Calculated properties

Calculations on BaSr2S3 in C2/c with PBEsol+SOC yield a volume per atom of 28 Å³/atom. Calculations on Hf4TiVN4 in Cm with HSE06 yield a volume per atom of 13 Å³/atom. With r2SCAN, we obtain for Mg4Pt3Cd in P4/mmm a volume per atom of 16 Å³/atom. Calculations on RbK2Cu3P2 in R-3m (+2.25% uniaxial strain along [11-20]) with r2SCAN yield a volume per atom of 24 Å³/atom. Calculations on TlSbSeTe in R3m with PBEsol yield a volume per atom of 30 Å³/atom. With PBEsol, we obtain for rutile TaO2 (uniaxially strained by +0.75% along [100]) a volume per atom of 12 Å³/atom. In the lab, unstrained TaO2 (I41/a) shows a volume of 11.31 Å³/atom (diffraction). With r2SCAN, we obtain for Au2SiSe3 in Cmc2_1 a volume per atom of 27 Å³/atom. With r2SCAN, we obtain for Rh2Al2Sn in P-3m1 a volume per atom of 17 Å³/atom.